Computed values

BaPCl (Cc) was studied in DFT-PBEsol (remark: without LO-TO splitting), where its highest Γ-point phonon frequency equals 293 cm⁻¹.
Within r²SCAN+rVV10, the B19 MoPt(001) surface (19.7 Å film) (remark: doubtful: it includes the strain energy of another functional's geometry) is found to have a specific surface energy of 2.68 J/m^2.
Within PBE+D3(BJ), the tetragonal Cu2GaBS4(100) surface (#82) (7.6 Å film) is found to have an ionization potential of 5.34 eV.
Within DFT-PBE, the pseudobrookite-type MgTi2O5(001) surface (5.1 Å film) is found to have an ionization potential of 6.01 eV.
Within DFT-PBEsol, monoclinic Sn2Sb2Se5 (#8) is found to have a mean atomic volume of 27.4 Å³/atom.
A sheet of MnCl3 (P3212) (2 layers) was studied in DFT (LDA) (remark: not the ground state), where its ionization potential equals 6.76 eV.
Within PET-OMat-S (machine-learned potential), the (11-20) surface of MgAl2N2 (R-3m) (6.1 Å film) is found to have a specific surface energy of 1.73 J/m^2.
Within DFT-PBEsol, Al-site Ga (next to 12 Al) in tetragonal NiAl7 (#139) (7.14% Ga) is found to have a mean density of states in a window of roughly ±0.4 eV centred on EF of 0.381 states/eV per atom.
A neutral Nb vacancy defect in orthorhombic ordered Ta0.5Nb0.5N (#44) (36-atom cell, from the pure elements) was studied in DFT-PBEsol, where its E_f equals 4.03 eV.
orthorhombic TiNbGe4 (#22) was studied in DFT (LDA), where its calculated band gap equals 0.00 eV.
the rhombohedral AuSbTe2(11-20) surface (#160) (6.2 Å film) was studied in RPBE, where its mean density of states in a window of roughly ±0.2 eV centred on EF equals 0.502 states/eV per atom.
Within DFT-PBEsol, the cubic KH(001) surface (#225) (16.8 Å film) is found to have a specific surface energy of 0.15 J/m^2.
Within MACE-MPA-0 (machine-learned potential), the (0001) surface of h-MgO (P63/mmc) (10.6 Å film) is found to have a specific surface energy of 0.76 J/m^2. In experiments on MgO (phase not stated), the surface energy is 1.2 J/m² (single crystal, 77 K, approximate mean effective surface energy to initiate cleavage, pre-cracked and tested at -196 C, double-cantilever beam cleavage).
Within HSE06@PBE, a 2D sheet of rhombohedral SnZnSe2 (#160) (2 layers) (remark: doubtful) is found to have an ionization potential of 5.09 eV.
the diamond cubic Si(001) surface (#227) (9.5 Å film, hydrogen-capped) was studied in HSE06@PBE, where its electron affinity χ equals 3.51 eV.
the tetragonal WO3(100) surface (#130) (10.5 Å film) was studied in vdW-DF-cx, where its ionization potential equals 8.31 eV.
Within DFT-PBE, orthorhombic ZrTi2N3 (#71) is found to have a ρ_calc of 6.022 g/cc, a mean nearest-neighbor separation of 2.143 Å, an a-axis length of 3.092 Å, a lattice parameter b of 4.397 Å, a cell parameter along the c axis of 9.287 Å and an average bond length from Zr to its 6 closest atoms of 2.227 Å.
hexagonal CaAgAs (#194) was studied in PET-MAD-S 1.6 (machine-learned potential), where its mean atomic volume equals 22.4 Å³/atom. Experimentally, CaAgAs (P-62m) has a volume of 21.32 Å³/atom (diffraction).
calcite-type CoCO3 was studied in mBJ (remark: not the ground state), where its calculated band gap equals 4.46 eV.
Within PBEsol+D3, the zinc-blende BP(110) surface (12.8 Å film) is found to have a calculated band gap of 0.30 eV. Experimentally, bulk BP (adamantine, F-43m) has a band gap of 2.0 eV (300 K).
the monoclinic InGaPAs(010) surface (#8) (8.1 Å film) was studied in DFT-PBEsol, where its mean nearest-neighbor separation equals 2.419 Å, its film thickness (nucleus to nucleus) equals 6.875 Å and its shortest interatomic distance equals 2.329 Å.
The neutral N self-interstitial in orthorhombic Ti2N2O (#36) (30-atom cell) was studied in r²SCAN0 (remark: doubtful), where its calculated widest gap in the density of states around EF equals 2.654 eV.
Within DFT-PBEsol, a neutral N interstitial in hexagonal ZrWAlC (#187) (32-atom cell) is found to have a mean density of states in a window of roughly ±0.4 eV centred on EF of 0.487 states/eV per atom.
Within DFT-r2SCAN, N-site P (site 3 of 4) in monoclinic ordered Al0.5In0.5N (#8) (1 in 16) is found to have an a-axis length of 12.33 Å, a lattice parameter b of 3.335 Å, a cell parameter along the c axis of 5.846 Å, a mean dopant–neighbour distance over the 4 closest atoms of 2.317 Å and a relative change in volume per atom of 3.860 %.
rhombohedral KNaPd4O6 (#160) was studied in HSE06@PBE, where its calculated band gap equals 1.58 eV.
Within DFT (LDA), tetragonal MnNiO2 (#123) (remark: not the ground state) is found to have a mean density of states in a window of roughly ±0.2 eV centred on EF of 0.735 states/eV per atom, an avg. Fermi velocity vF of 3.639 10⁵ m/s, a spin polarisation in the vicinity of the Fermi level of 3.01 % and a maximum atom-resolved spin moment of 4.056 μ_B.
Within SevenNet-l3i5+D3(BJ) (machine-learned potential), the (10-11) surface of BeF2 (P6222) (10.0 Å film) is found to have a specific surface energy of 0.68 J/m^2.
A neutral Pb-on-Eu antisite in rhombohedral EuPbTe2 (#166) (28-atom cell, from the pure elements) was studied in SevenNet-0 (machine-learned potential), where its E_f equals 2.51 eV.
the monoclinic TiPdSi2(010) surface (#11) (3.5 Å film) was studied in DFT-PBEsol, where its mean nearest-neighbor separation equals 2.455 Å, its film thickness (nucleus to nucleus) equals 2.180 Å and its shortest interatomic distance equals 2.316 Å.
Within optB88-vdW, bcc Fe (Im-3m) is found to have a mean density of states in a window of roughly ±0.4 eV centred on EF of 0.923 states/eV per atom, a spin polarisation in the vicinity of the Fermi level of 32.38 %, a polycrystalline shear modulus in the Voigt-Reuss-Hill approximation of 67.50 GPa, a Hill-averaged Young's modulus of 183.4 GPa, a C11 of 297.2 GPa and a C12 of 174.9 GPa. Measurements on it find a shear modulus of 81.6 GPa (293 K, soft), a Young's modulus of 200 GPa (bcc, 298 K), a C11 of 243.1 GPa (measured constants extrapolated to 0 K) and a C12 of 136 GPa (bcc, single crystal, 300 K, adiabatic).
Within DFT-r2SCAN, Cu-site Cd in hexagonal CaCuP (#194) (1 in 8) is found to have an a-axis length of 4.040 Å, a cell parameter along the c axis of 8.043 Å, a mean dopant–neighbour distance over the 3 closest atoms of 2.473 Å and a relative change in volume per atom of 3.135 %.
The (001) surface of Ge2Si3 (C2/m) (16.1 Å film, hydrogen-capped) was studied in DFT (LDA), where its calculated smallest direct gap equals 0.856 eV.